DFT results

O6Os2Ra [P4/m] | r2SCAN | volume: 13.1 A^3/atom
MgNi2Zr2 [P4/mbm], compare: mixture | PBEsol against the same mixture | ΔE vs. competing-phase mixture (PBEsol): -7 meV per atom
cubic Cs2I6Zr | HSE06 | computed minimum direct energy gap: 2.64 eV
FeKO2 [C2] | r2SCAN+U | volume: 17.9 A^3/atom [measured: FeKO2 (Pbca): volume = 15.55 Å³/atom (diffraction)]